Simulation summary

PBE predicts that GeHf<sub>2</sub>Si<sub>3</sub>Zr<sub>2</sub> [Pm] (-1.2% biaxial strain in the (001) plane) has a DOS within ~0.2 eV of E<sub>F</sub> of 0.266 states/eV per atom. GFN1-xTB (tight binding) gives Ti4AlN3 [P63/mmc] (+0.8% biaxial strain in the (0001) plane) an atomic volume of 10.3 Å3/atom. Measurements on unstrained Ti4AlN3 (P63/mmc) find a volume of 11.33 Å³/atom (diffraction).